Calculated properties

| crystal | space group | case | theory | remark | computed band gap Eg [eV] | experimental value |
|---|---|---|---|---|---|---|
| CoPtNi2Si4 | I4mm | on the lattice of CoPtNi2Al4 | DFT-PBEsol | - | 0.00 | - |
| TeI4 | I41/amd | - | rev-vdW-DF2 | - | 1.36 | - |
| Y2Ni2Zn | Immm | - | DFT-HSE06 | - | 0.00 | - |
| Fe2Mn | P-3m1 | - | HISS | - | 0.00 | - |
| Ga8Te3Se | Amm2 | - | HISS | - | 0.00 | - |
| AuPO2 | Pm | - | r2SCAN+rVV10 | - | 0.25 | - |
| InGa4P4Sb | Imm2 | (001) biaxial strain, ε = +2% | DFT (LDA) | doubtful: the gap is so narrow that the bands may be crossed or inverted | 0.06 | - |
| ZrNiAuSi2 | I-4m2 | in the unit cell of ZrNiCuSi2 | DFT-PBEsol | - | 0.00 | - |
| SrAg2AuGa4 | I4/mmm | ε_[001] = +3.6%, uniaxial | v2-sregTM | - | 0.00 | - |
| Ru4Rh3Co | Pm | - | DFT-PBEsol | - | 0.00 | - |
| CBrN | R3m | in the unit cell of CIN | HISS+SOC | - | 7.29 | - |
| V3In | P4/mmm | on the lattice of Nb3In | HISS | - | 0.00 | unstrained V3In (A15, Pm-3n): band gap 0 eV (a metal, no gap) |
| HfTi2Ga4 | Immm | at 4 GPa | HISS | - | 0.00 | - |
| CdCu2ZnO4 | Cmmm | - | DFT-PBEsol | - | 0.00 | - |
| BaCu2Se2 | Pnma | +2.4% biaxial strain in the (001) plane, other dimensions held | DFT-PBEsol | - | 0.44 | BaCu2Se2 (Pnma): optical gap 1.8 eV (roughly, at room temperature, by optical transmission and diffuse reflectance, on a polycrystal) |
| MgCu5S5Se | P3m1 | ε_biax = +1.5% in the (0001) plane, all other strains zero | DFT-PBEsol | - | 0.00 | - |
| Rh5RuAl6 | Cmmm | - | DFT-HSE06 | - | 0.00 | - |
| guanajuatite (Bi2Se3) | - | +1.5% [010]/[001] shear strain | DFT-HSE06 | - | 1.51 | unstrained Bi2Se3 (tetradymite, R-3m): band gap 0.27 eV (298 K) |
| Cu4ScInAl2S4Se4 | C2 | (100) biaxial strain, ε = -2% | DFT-PBEsol | - | 0.84 | - |
| BaCa2GaO4F | I4/mcm | -3% biaxial strain in the (001) plane, other dimensions held | DFT-HSE06 | - | 6.37 | - |
| ε-InSe | P-6m2 | ε_[11-20] = +3.6%, uniaxial | HSE06+D3 | - | 0.94 | unstrained InSe (P-6m2): band gap 1.31 eV (4 K, near-band-edge photoluminescence peak) |
| SrSn2Se3 | Immm | - | DFT-HSE06 | - | 1.00 | - |
| hexagonal LiO | P63/mmc | -1.5% uniaxial strain along [1-100] | DFT-PBEsol | - | 2.08 | unstrained LiO (P63/mmc): optical gap 3.0 eV (powder, 295 K, UV/Vis diffuse reflectance) |
| C3H6N2S | P21/c | at 1 GPa | PBEsol+D3(BJ) | doubtful: the cells may differ in a second way, such as a distortion that only some of them made, so their differences needn't come from the stated change | 3.38 | - |